{"formula": "monoclinic LiSb3S8", "sg": "P2_1/c, #14", "case": "3 GPa", "xc": "DFT-PBEsol", "calculated minimum vertical band gap [eV]": 0.400}
{"formula": "monoclinic VTaSe5", "sg": "Pm, #6", "xc": "TPSS", "calculated minimum vertical band gap [eV]": 0.538}
{"formula": "tetragonal HfO2 (hafnium oxide)", "sg": "P4_2/nmc, #137", "case": "-1.5% (110) biaxial strain", "xc": "revPBE", "calculated minimum vertical band gap [eV]": 4.584, "expt.": "unstrained HfO2 (monoclinic, P21/c): smallest direct gap 5.61 eV (powder, 300 K, diffuse reflectance)"}
{"formula": "tetragonal spinel lithium zinc niobate", "xc": "PBE0@PBE", "calculated minimum vertical band gap [eV]": 5.789}
{"formula": "rhombohedral ordered Hf0.4Ti0.6O2", "sg": "R-3m, #166", "xc": "r²SCAN+rVV10", "calculated minimum vertical band gap [eV]": 1.951}
{"formula": "SnPt2S6", "sg": "P-31m", "case": "-1% biaxial strain in the (0001) plane", "xc": "GW (G0W0 from PBE)", "calculated minimum vertical band gap [eV]": 1.880}
{"formula": "monoclinic ordered TiGe0.5Si0.5O4", "sg": "C2/m, #12", "xc": "HSEsol", "calculated minimum vertical band gap [eV]": 2.644}
{"formula": "tetragonal ordered Ba0.5Ca0.5Mo0.5W0.5O4", "sg": "I-4, #82", "xc": "DFT-HSE06", "calculated minimum vertical band gap [eV]": 5.334}
{"formula": "hexagonal lithium antimonide", "sg": "P6_3/mmc, #194", "xc": "DFT-PBE", "calculated minimum vertical band gap [eV]": 1.824, "expt.": "Li3Sb (Fm-3m): smallest direct gap 3.1 eV (film, optical)"}
{"formula": "ZrSeTe", "case": "freestanding sheet", "xc": "DFT (LDA)", "calculated minimum vertical band gap [eV]": 0.671}
{"formula": "In2GaP2As", "sg": "Imm2", "xc": "B3PW91", "calculated minimum vertical band gap [eV]": 1.639}
{"formula": "In2Ga4ScAlSe12", "sg": "P1", "xc": "PBEsol0", "calculated minimum vertical band gap [eV]": 2.096}
{"formula": "triclinic ordered Hf0.75Zr0.25O2", "sg": "P1, #1", "case": "+1% (001) biaxial strain", "xc": "GLLB-SC", "calculated minimum vertical band gap [eV]": 7.398}
{"formula": "In4N3Cl3", "sg": "Cm", "case": "+1% biaxial strain in the (001) plane", "xc": "HSE06@PBE", "remark": "doubtful: the step to a band edge, which was taken from another method's bands, may not hold here", "calculated minimum vertical band gap [eV]": 0.452}
{"formula": "orthorhombic Ge3Si11", "sg": "Imm2, #44", "case": "6 GPa", "xc": "DFT-PBE", "calculated minimum vertical band gap [eV]": 0.408}
{"formula": "alpha-lithium aluminate", "sg": "R-3m, #166", "xc": "DFT-HSE06", "calculated minimum vertical band gap [eV]": 8.430}